Computed values

Measurements on GeS (orthorhombic layered, Pnma) find an ionisation energy of 5.74 eV (XPS). We ran rev-vdW-DF2 on a 2D sheet of orthorhombic GeS (1 layer) and found that its ionization potential is 5.22 eV.
When the (100) surface of HInO2 in Pmn21 (9.9 Å film) is calculated with revPBE, the ionization potential is 6.27 eV.
When a sheet of ZrNCl in R-3m (2 layers) is calculated with GGA-PBEsol, the ionization potential is 6.61 eV.
Measurements on BaSe (cubic, Fm-3m) find an ionisation energy of 4.7 eV (298 K, photoelectric threshold). When NaCl-type BaSe(110) (18.9 Å film) is calculated with PBE+D3, the ionization potential is 3.90 eV.